## Al5As4Sb (space group I-4)
PET-OMat-S (machine-learned potential) results
formation energy per atom: -0.4 eV atom⁻¹

## Al2S4Sr (space group I422)
GGA-PBEsol results
shear modulus (VRH average): 24.99 GPa
Young's modulus (Voigt–Reuss–Hill average): 62.04 GPa
elastic constant C11: 61.65 GPa
elastic constant C12: 22.24 GPa
elastic constant C13: 20.12 GPa

## ordered Mg0.5Cd0.5S0.5Se0.5 (space group P3m1), pressure: 2 GPa
mTASK results
calculated min. direct gap: 3.483 eV

## Pt3GeSi2 (space group C222)
r²SCAN results
remark: doubtful
DOS within ~0.2 eV of E_F: 0.384 states/eV per atom
shear modulus (VRH average): 9.54 GPa
Young's modulus (Voigt–Reuss–Hill average): 28.10 GPa
ν_VRH: 0.473
longitudinal acoustic velocity (polycrystalline average): 3.869 km/s
transverse sound velocity v_t of the polycrystalline aggregate: 0.879 km/s

## Al4NbY (space group F-43m)
HSE results
remark: without LO-TO splitting
ω_max(Γ): 471 cm^-1

## CuPd2Sn4 (space group R-3m), (10-10) biaxial strain, ε = +1.6%
HSE results
atomic volume: 21 Å³/atom

## CuTa2 (space group I4/mcm)
r²SCAN results
ρλ along the c-axis: 12.73 10⁻¹⁶ Ω m²

## AuCuMg6Zn4 (space group Imm2)
optB86b-vdW results
remark: doubtful: it includes the strain energy of another functional's geometry
formation energy per atom: -0.2 eV atom⁻¹

## Ga6N8SiZn (space group P-42m)
HSE results
calculated min. direct gap: 3.061 eV

## AuGa3Mg3Pd2 (space group P-62m)
LDA results
DOS within ~0.2 eV of E_F: 0.351 states/eV per atom

## In2BiSe (space group R-3m), on the lattice of In2BiTe
HSE results
lowest zone-center optical phonon frequency (negative if imaginary): 13.30 cm^-1

## B2CdO4 (space group Cccm)
r²SCAN results
first-shell B bond distance (max.): 1.501 Å

## AlB3P3Sb (space group Cm)
r²SCAN results
direction-averaged hole mass m_h (harmonic mean): 0.268 m_e

## V (space group P6/mmm)
HSEsol results
lowest zone-center optical phonon frequency (negative if imaginary): -125.0 cm^-1

## NbS (space group P-6m2)
GGA-PBEsol results
DOS within ~0.2 eV of E_F: 0.602 states/eV per atom
⟨v_F⟩: 5.805 10⁵ m/s

## AuInAt4 (space group I-4)
PET-MAD-S 1.6 (machine-learned potential) results
shear modulus (VRH average): 3.92 GPa
Young's modulus (Voigt–Reuss–Hill average): 10.41 GPa
elastic constant C11: 13.16 GPa
elastic constant C12: 6.02 GPa
elastic constant C13: 10.19 GPa
elastic constant C33: 15.21 GPa

## Mo4Se3 (space group R-3m), in the unit cell of Bi4Se3
optB86b-vdW results
DOS within ~0.2 eV of E_F: 0.582 states/eV per atom
spin polarisation of the electronic states near the Fermi level: -20.62 %
largest on-site spin moment: 2.657 μB

## ordered NaIn0.5Ga0.5H2 (space group Amm2), uniaxially strained by +2.4% along [001], zero transverse strain
r²SCAN results
remark: doubtful
⟨ε_∞⟩: 6.285
n_avg (long-wavelength limit, mean over directions): 2.507

## CuLi2Sn (space group F-43m)
r²SCAN results
atomic volume: 15 Å³/atom
experiment: volume = 15.49 Å³/atom (diffraction)

## CaMg2Hg2 (space group I4/mmm)
HSE results
DOS within ~0.2 eV of E_F: 0.475 states/eV per atom

## SrMgO4 (space group C2)
GGA-PBEsol results
electron effective mass: 1.32 m_e

## SrZnSi (space group P63/mmc)
MS-PBEl results
formation energy per atom: -0.4 eV atom⁻¹

## NbPt (space group Pmma)
r²SCAN results
incompressibility: 247 GPa

## AgPd (space group I41/amd)
TM results
remark: doubtful
⟨v_F⟩: 4.895 10⁵ m/s